Computed values

Compound	Symmetry	Case	Method	Remark	Result	experiment
ScSe3	Cmcm	-	rev-vdW-DF2	-	total magnetic moment per atom 0.00 μ_B/atom	-
Mg14GaBi	No. 187	-	r2SCAN meta-GGA	-	elastic shear modulus 18 GPa; modulus of elasticity in tension 47 GPa	-
CdAlSbTe	R3m	-	r2SCAN with independent particles and HSE06's gap, where absorption reaches 1 per μm	-	optical absorption edge taken at α = 1 μm⁻¹ 2.10 eV	-
AgMgGaTe3	C2221	(011) surface	r2SCAN+rVV10	-	γ_surf 0.42 J/m2	-
ZrTiC	Imma	-	r2SCAN with the coupling to phonons	-	electronic heat capacity coefficient γ_el (r2SCAN functional) 2.68 mJ/(mol K²)	-
Ta2Co(332) surface	No. 140	nonmagnetic calculation	r2SCAN meta-GGA	-	electron work function 4.35 eV	-
B2 PdCu	No. 221	-	r2SCAN meta-GGA	-	volumetric mass density 10.67 g cm⁻³; energy relative to competing phases -15 meV per atom; cohesive energy 4.12 eV atom⁻¹; Fermi-level density of states 0.55 per eV per atom	-
L12 Cu3Al	-	-	r2SCAN meta-GGA	-	bulk modulus B 152 GPa	-
Lu2O2Se	No. 164	-	HSE06 hybrid DFT	-	calculated VBM–CBM gap 3.03 eV	-
Sc2O3	No. 167	-	HSE06 hybrid DFT	-	atomic volume 11.6 Å3/atom	Sc2O3 (Ia-3): volume = 11.89 Å³/atom (296 K, diffraction)
Mg4ZnO5	No. 12	-	HSE06 hybrid DFT	-	calculated VBM–CBM gap 5.41 eV	-
PbSb4S7	P-3m1	-	HSE06+D3	-	calculated VBM–CBM gap 0.60 eV	-
ludwigite-type Ni2AlO2(BO3)	-	(001) surface plane	r2SCAN+U	-	γ_surf 1.35 J/m2	-
Ti4BN2	No. 63	-	r2SCAN meta-GGA	-	volumetric mass density 4.98 g cm⁻³; energy relative to competing phases 26 meV per atom; cohesive energy 6.37 eV atom⁻¹; Fermi-level density of states 0.36 per eV per atom	-
Y6In2O	No. 225	-	r2SCAN meta-GGA	the magnetic order is undecided	largest local moment 0.18 μB; saturation magnetic polarisation J_s 0.18 T; modulus of the electron spin polarization P(E_F) 62 %; energy by which FM order is favored over the best competing order 1 meV per magnetic atom	-
Rb2IrN2	P-3m1	-	r2SCAN meta-GGA	-	formation enthalpy -0.10 eV atom⁻¹	-